Simulation summary

With PET-OMAD-S+D3(BJ) (machine-learned potential), we obtain for BrCl (Cmcm) a volume of 27 Å³/atom. Calculations on Au<sub>2</sub>NaCs<sub>3</sub>AsP (Pm, #6) with GGA-PBEsol (remark: doubtful: it relaxed to a cell whose proportions differ from the given one's by over 8%) yield an energy of formation of -0.4 eV/atom. With GGA-PBEsol, we obtain for ordered Si<sub>1.5</sub>Ge<sub>1.5</sub>N<sub>4</sub> (R-3m, #166) a static permittivity of 13. With PET-OMAD-S (machine-learned potential), we obtain for ordered Al<sub>0.4</sub>In<sub>0.6</sub>N (Imm2, #44) an energy of formation of -0.6 eV/atom. With GGA-PBEsol, we obtain for TeO<sub>3</sub> (R-3c, #167) (+0.8% equibiaxial strain in (10-10)) a computed band gap of 1.3 eV. Experiment gives unstrained TeO3 (VF3-type rhombohedral (phase I, beta-TeO3), R-3c) a band gap of 3.25 eV (powder). Calculations on TaAs<sub>2</sub> (P6<sub>4</sub>22, #181) with v2-sregTM yield a computed band gap of 0.0 eV. With LDA, we obtain for Nb<sub>2</sub>Ta<sub>2</sub>Zr (C2/m, #12) a density of states within about 0.2 eV of the Fermi level of 1.577 states/eV per atom. Calculations on ordered AlSb<sub>0.25</sub>As<sub>0.75</sub> (P2<sub>1</sub>, #4) with GGA-PBEsol yield a lowest optical phonon at the zone centre (negative if imaginary) of 69.56 cm⁻¹. With LAK, we obtain for WNbVP<sub>3</sub> (R3, #146) a density of states within about 0.4 eV of the Fermi level of 0.436 states/eV per atom. With SevenNet-0 (machine-learned potential), we obtain for NiGdAs (P6<sub>3</sub>/mmc, #194) an energy of formation of -1.1 eV/atom. Calculations on ZrTi2TaN4 (R3m) with rSCAN (remark: doubtful: it includes the strain energy of another functional's geometry) yield an energy of formation of -1.7 eV/atom. Calculations on Ti<sub>4</sub>CO (P2/m, #10) (cell parameters taken from Zr<sub>4</sub>CO) with WC yield a density of states within about 0.2 eV of the Fermi level of 1.015 states/eV per atom. Calculations on AlIn<sub>2</sub>NAs<sub>2</sub> (P3m1, #156) with HSE06 yield a density of states within about 0.2 eV of the Fermi level of 0.067 states/eV per atom. With GGA-PBEsol, we obtain for MgMoCl6 (R-3) a density of states within about 0.2 eV of the Fermi level of 0.555 states/eV per atom, a spin polarisation near the Fermi level of 100 %, a shear modulus (Hill average) of 20.11 GPa, a Young's modulus (Hill average) of 48.74 GPa, an elastic constant C11 of 48.71 GPa and an elastic constant C12 of 9.43 GPa. Calculations on Pt<sub>4</sub>Ti<sub>4</sub>GeSi<sub>3</sub> (I-42m, #121) with r²SCAN yield an energy of formation of -1.0 eV/atom. Calculations on Al<sub>5</sub>N<sub>2</sub>P<sub>3</sub> (Imm2, #44) with MS2 yield a hole mass (harmonic mean over directions) of 0.487 m_e. With rVV10, we obtain for BiSb<sub>3</sub>S<sub>6</sub> (Cm, #8) a mean electron mass of 0.23 m_e. With HISS, we obtain for NiNbB (P-62m, #189) a computed band gap of 0.0 eV. With r²SCAN, we obtain for CdBa<sub>2</sub>Te<sub>2</sub>F<sub>2</sub> (P-4m2, #115) a lowest optical phonon at the zone centre (negative if imaginary) of 51.00 cm⁻¹. Calculations on Ga<sub>2</sub>SeTe<sub>2</sub> (Cc, #9) (-1% equibiaxial strain in (010)) with MACE-MPA-0 (machine-learned potential) yield a volume of 31 Å³/atom. With r²SCAN, we obtain for AlGa<sub>4</sub>BAs<sub>6</sub> (P3m1, #156) (remark: doubtful: the gap is so narrow that the bands may be inverted) a hole mass (harmonic mean over directions) of 0.132 m_e. Calculations on CaCuIn5 (P4/mmm) with GGA-PBEsol yield an energy of formation of -0.2 eV/atom. With AM05, we obtain for ScYAsTe (R3m, #160) a density of states within about 0.2 eV of the Fermi level of 0.525 states/eV per atom and a mean Fermi velocity of 3.643 10⁵ m/s. With PBEsol+SOC, we obtain for AgNi₄Sc (F4̄3m, No. 216) (same cell size and shape as NdNi₄Ag) a density of states within about 0.2 eV of the Fermi level of 1.165 states/eV per atom. With optB88-vdW, we obtain for Co2FeAl (Fm-3m) a net moment of 1.2 μB/atom. Experimentally, it has a saturation moment per atom of 1.23 μB (L2_1). With HSE06, we obtain for CoZnB (P4/nmm, #129) a density of states within about 0.2 eV of the Fermi level of 0.149 states/eV per atom. Calculations on Ir<sub>2</sub>Fe<sub>3</sub>Cr<sub>3</sub>N<sub>2</sub> (Fmmm, #69) with HSE06 yield a computed band gap of 0.0 eV. Calculations on AlKC<sub>2</sub>O<sub>6</sub> (R-3, #148) with GGA-PBEsol yield a bulk modulus of 65 GPa. Calculations on Mg<sub>2</sub>Cd<sub>2</sub>SSe<sub>3</sub> (P3m1, #156) with r²SCAN yield a volume of 27 Å³/atom. With PET-OMat-S (machine-learned potential), we obtain for In<sub>2</sub>NiAgAu<sub>2</sub> (C2, #5) (+2% equibiaxial strain in (010)) an energy relative to the unstrained cell of 4.633 meV/atom and a mean in-plane stress, positive in tension of 1.870 GPa. Calculations on Al<sub>2</sub>InScN<sub>4</sub> (C2/m, #12) with PET-OMat-S (machine-learned potential) yield a shear modulus (Hill average) of 131.3 GPa, a Young's modulus (Hill average) of 322.8 GPa, a Poisson's ratio (Hill average) of 0.230, a longitudinal speed of sound in a polycrystal of 8.301 km/s, a transverse speed of sound in a polycrystal of 4.918 km/s and an elastic Debye temperature of 745.0 K. With HSE06, we obtain for AgCd (P4/mmm) a volume of 19 Å³/atom. Measurements on AgCd (Pm-3m) find a volume of 18.46 Å³/atom (diffraction).